DFT results

We ran PBE+U on Li2MnF6 in P42/mnm and found that its maximum local spin moment is 2.555 μ_B.
We ran PBE+D3 on Ga8Te3Se3S2 in Cm and found that its calculated bandgap is 0.59 eV.
When SnGe in F-43m is calculated with PBE, the modulus of rigidity (Hill average) is 29.32 GPa, the Young's modulus E in the Hill approximation is 72.63 GPa, the elastic tensor component C11 is 74.53 GPa, the elastic tensor component C12 is 32.16 GPa and the elastic tensor component C44 is 36.46 GPa.
We ran PBEsol on SrCaHf2O6 in I-42m and found that its ΔHf is -3.48 eV/atom.
We ran PBEsol on Ga3PSb2 in I-4m2 (remark: doubtful: the gap is so narrow that the bands may be crossed or inverted) and found that its calculated bandgap is 0.07 eV.
We ran SevenNet-0+D3(BJ) (machine-learned potential) on TiSnS4 in P3m1 (remark: without LO-TO splitting) and found that its highest optical phonon frequency at Γ is 340 cm⁻¹.
When GeSi2 in Imma (under 6 GPa pressure) is calculated with PBEsol, the a-axis lattice constant is 3.823 angstrom, the cell parameter along the b axis is 11.47 angstrom, the cell parameter along the c axis is 5.403 angstrom, the crystallographic density Dx is 3.611 g/cm^3, the average nearest-neighbour interatomic distance is 2.325 angstrom and the shortest Si–neighbor distance in the first coordination shell is 2.308 angstrom.
We ran PBE+D3(BJ) on Al2B2N3As in P3m1 and found that its crystallographic density Dx is 3.932 g/cm^3, its average nearest-neighbour interatomic distance is 1.757 angstrom, its a-axis lattice constant is 2.752 angstrom, its cell parameter along the c axis is 12.40 angstrom and its d_avg (As site to first-shell neighbours) is 2.492 angstrom.
When Mn3Fe3Si2 in P-6m2 is calculated with PBEsol, the crystallographic density Dx is 7.442 g/cm^3, the average nearest-neighbour interatomic distance is 2.467 angstrom, the a-axis lattice constant is 4.970 angstrom, the cell parameter along the c axis is 4.052 angstrom and the ⟨d⟩ from the Si site to its 12 NNs is 2.487 angstrom.
When Hf3ZrSe8 in Amm2 (-1% equibiaxial strain in (001)) is calculated with PBEsol, the a-axis lattice constant is 4.525 angstrom, the cell parameter along the b axis is 9.026 angstrom, the cell parameter along the c axis is 13.35 angstrom, the crystallographic density Dx is 7.665 g/cm^3, the average nearest-neighbour interatomic distance is 2.638 angstrom and the shortest Se–neighbor distance in the first coordination shell is 2.632 angstrom.
We ran PBE on cubic LiWO3 in Pm-3m and found that its calculated bandgap is 0.00 eV.
When CuAsF4 in Cmmm is calculated with PBEsol, the crystallographic density Dx is 4.439 g/cm^3, the average nearest-neighbour interatomic distance is 2.083 angstrom, the a-axis lattice constant is 6.749 angstrom, the cell parameter along the b axis is 7.139 angstrom, the cell parameter along the c axis is 3.329 angstrom and the ⟨d⟩ from the Cu site to its 6 NNs is 2.169 angstrom.
We ran PBEsol on PbSi5C3Ge3 in P3m1 and found that its crystallographic density Dx is 5.376 g/cm^3, its average nearest-neighbour interatomic distance is 2.214 angstrom, its a-axis lattice constant is 3.071 angstrom, its cell parameter along the c axis is 22.75 angstrom and its ⟨d⟩ from the Pb site to its 10 NNs is 3.162 angstrom.
When PdPtMn2 in F-43m is calculated with PBEsol (remark: not the ground state), the crystallographic density Dx is 11.93 g/cm^3, the average nearest-neighbour interatomic distance is 2.650 angstrom, the a-axis lattice constant is 6.119 angstrom and the ⟨d⟩ from the Pd site to its 8 NNs is 2.650 angstrom.
We ran PBE on TaVO4 in P2/m (remark: not the ground state) and found that its ⟨d⟩ from the Ta site to its 6 NNs is 2.001 angstrom.
Experiment gives Mg2SiO4 (Fd-3m) a volume of 9.36 Å³/atom (diffraction). When ringwoodite (dimagnesium silicate) is calculated with SevenNet-0+D3(BJ) (machine-learned potential), the atomic volume is 9.5 A^3/atom.
When α-cuprous tetrachloroaluminate (+3% shear deformation between [001] and [110]) is calculated with PET-OMat-S (machine-learned potential), the total energy per atom referenced to zero strain is 0.762 meV atom⁻¹ and the shear stress component is 0.304 GPa.
Experimentally, CuMnO2 (P-1) has an ordered moment of 3.03 μB (triclinic low-temperature crednerite (C-1 setting), for Mn, 4 K, neutron powder diffraction). We ran PBEsol on CuMnO2 in P-1 and found that its maximum local spin moment is 3.476 μ_B.
We ran PET-OMat-S (machine-learned potential) on MgYAuCd in F-43m and found that its modulus of rigidity (Hill average) is 19.75 GPa, its Young's modulus E in the Hill approximation is 53.96 GPa, its elastic tensor component C11 is 80.55 GPa, its elastic tensor component C12 is 60.41 GPa, its elastic tensor component C44 is 30.93 GPa and its Voigt-Reuss-Hill Poisson ratio ν_VRH is 0.366.
When In2GeSiO7 in Cm (uniaxial [100] strain of -0.75%) is calculated with PBE+D3(BJ) (remark: doubtful), the hole conductivity effective mass (directional harmonic mean) is 2.192 m₀.
In experiments on Rb2KBiF6 (Fm-3m), the volume is 20.56 Å³/atom (diffraction). We ran PBEsol on Rb2KBiF6 in Fm-3m and found that its atomic volume is 21.3 A^3/atom.
We ran MACE-MPA-0 (machine-learned potential) on SrAg4CdO4 in C2 (remark: without LO-TO splitting) and found that its highest optical phonon frequency at Γ is 481 cm⁻¹.
When MgNb2O6 (magnocolumbite, Pbcn) is measured, the density is 4.99 g/cm³. When magnesium metaniobate (MgNb2O6) in P42/mnm is calculated with PBEsol, the a-axis lattice constant is 4.723 angstrom, the cell parameter along the c axis is 9.150 angstrom, the crystallographic density Dx is 4.982 g/cm^3 and the average nearest-neighbour interatomic distance is 1.986 angstrom.
In the lab, LaTaO4 (P21/c) shows a highest zone-centre phonon of 832 cm⁻¹ (polycrystal, 97.5% dense, infrared reflectivity fit). We ran PBE on lanthanum orthotantalate (LaTaO4) in P-4m2 (remark: without LO-TO splitting) and found that its highest optical phonon frequency at Γ is 626 cm⁻¹.
We ran PBE on SrFe2ZrO6 in Imm2 and found that its magnetic moment is 0.63 Bohr magnetons per atom.
We ran PBEsol on beta-quartz silicon(IV) oxide (-3.6% equibiaxial strain in (11-20)) and found that its strain perpendicular to the (11-20) plane is 3.818 %.
When CdZnGa4O8 in C2/m (+1% biaxial strain in the (001) plane, other dimensions held) is calculated with PBE+D3, the calculated lowest direct bandgap is 0.640 eV.
As measured, Sn (I41/amd) has a volume of 27.06 Å³/atom (298 K, diffraction). We ran LDA on BC8 elemental tin and found that its atomic volume is 29.9 A^3/atom.
We ran PBE+D3(BJ) on Ir2Se3Te in P3m1 and found that its crystallographic density Dx is 9.844 g/cm^3, its average nearest-neighbour interatomic distance is 2.544 angstrom, its a-axis lattice constant is 3.550 angstrom, its cell parameter along the c axis is 11.58 angstrom and its ⟨d⟩ from the Ir site to its 6 NNs is 2.562 angstrom.
When ScGa2PO7 in Cm (-0.75% uniaxial strain along [010]) is calculated with PET-OMat-S (machine-learned potential), the total energy per atom referenced to zero strain is 0.253 meV atom⁻¹ and the uniaxial stress (+ tensile, − compressive) is -0.863 GPa.
When Fe4As in Pm-3m is calculated with PET-OMat-S (machine-learned potential), the ΔHf is 0.88 eV/atom.
We ran LDA on MgZnF4 in I41/amd (remark: doubtful: it includes the strain energy of another functional's geometry) and found that its ΔHf is -2.99 eV/atom.